Computed values

[SevenNet-l3i5 (machine-learned potential)] Mg3InGaO6 (R3m): B0 = 128 GPa
[MACE-MPA-0 (machine-learned potential)] Si3GeSn2 (F222): isotropic shear modulus μ (Hill approximation) = 17.29 GPa, VRH Young's modulus = 47.99 GPa, Poisson's ratio (Hill) = 0.388, longitudinal sound velocity vl (polycrystalline) = 4.191 km s⁻¹, S-wave velocity of the polycrystalline material = 1.792 km s⁻¹, θD^el = 221.1 K
[BLYP+D3] rutile germanium dioxide (P4_2/mnm), at 8 GPa: c44 = 138.9 GPa; vs expt.: GeO2 (P42/mnm) at ambient pressure: C44 = 161.5 GPa (single crystal, ultrasonics)
[Stillinger-Weber (force field)] CdHg4S5 (I-4m2), +3% uniaxial strain along [110]: energy relative to the unstrained structure = 3.996 meV atom⁻¹, uniaxial stress (+ tensile, − compressive) = 1.737 GPa
[DFT (r2SCAN)] potassium niobate (Amm2), +3% shear strain between [001] and [010]: calculated electronic band gap = 2.43 eV
[WC] ordered Sn0.2Si0.8 (Cm), -0.5% biaxial strain in the (010) plane: V/N = 22.6 Å3/atom
[SevenNet-0 (machine-learned potential)] ordered Ta0.2Nb0.8N (R-3m) (remark: without LO-TO splitting): ω_max(Γ) = 601 1/cm
[DFT-PBEsol] Ni4TiZrSi4 (Cmmm): electronic density of states near the Fermi level (within about 0.2 eV) = 0.672 states/eV per atom
[DFT-PBE] CuPt-ordered GaSb0.5As0.5: V/N = 26.9 Å3/atom
[GFN1-xTB (tight binding)] Mo2SSe3, sheet, -1.6% biaxial strain in its plane: average electron effective mass = 0.63 m₀
[DFT-PBE] SnGeGaSb3Te8 (Pm): V/N = 30.7 Å3/atom
[PET-OMat-S (machine-learned potential)] TaSi7C8 (P3m1): V/N = 11.0 Å3/atom
[MACE-MPA-0 (machine-learned potential)] Sn2HfTiO6 (P4/mmm): enthalpy of formation = -2.46 eV atom⁻¹
[DFT-PBE] TaZn2 (P6_3/mmc): theoretical density = 11.51 g/cm³, average distance from each atom to its closest neighbor = 2.618 angstrom, lattice parameter a = 5.062 angstrom, unit cell dimension c = 8.108 angstrom, average Ta-site bond length (16 nearest neighbors) = 2.977 angstrom; vs expt.: a = 5.07, c = 8.21 Å (MgZn2 type (C14))
[DFT-PBE] rhombohedral BaTiO3 (R3m), -0.5% uniaxial strain along [0001]: V/N = 13.5 Å3/atom; vs expt.: unstrained BaTiO3 (R3m): volume = 12.84 Å³/atom (diffraction)
[DFT-PBE] KYTi2O6 (P4/mmm) (remark: doubtful): hole effective mass mh* harmonically averaged over directions = 1.190 m₀
[DFT (r2SCAN)] ordered Ga0.5Al0.5Sb (Cm): lattice parameter a = 14.44 angstrom, b lattice parameter = 4.360 angstrom, unit cell dimension c = 12.31 angstrom, theoretical density = 4.835 g/cm³, average distance from each atom to its closest neighbor = 2.662 angstrom, β (conventional cell) = 115.2 degrees
[DFT-PBE] ilmenite-type magnesium metastannate (R-3) (remark: without LO-TO splitting): ω_max(Γ) = 599 1/cm
[DFT-PBE] VMnC (I-4m2) (remark: doubtful: it includes the strain energy of another functional's geometry): enthalpy of formation = -0.19 eV atom⁻¹
[r2SCAN+D4] Zn3In2S6 (P3m1), +2.4% biaxial strain in the (0001) plane: energy relative to the unstrained structure = 8.977 meV atom⁻¹, mean in-plane normal stress in the tension-positive convention = 2.673 GPa
[PET-OMat-S (machine-learned potential)] SiGe2N4 (P2_1/m), +2% biaxial strain in the (010) plane: V/N = 12.4 Å3/atom
[DFT-PBE] calcium nitride fluoride (P-3m1): frequency of the lowest Γ-point optical mode (negative values denote imaginary frequencies) = -56.37 1/cm, average ε∞ = 4.538
[r2SCAN+rVV10] I (Fmmm), at 2 GPa: calculated electronic band gap = 0.00 eV; vs expt.: I (phase not stated) at ambient pressure: band gap = 1.3 eV (approximate)
[MACE-MPA-0 (machine-learned potential)] Li2MgPb (P6_3/mmc): B0 = 29 GPa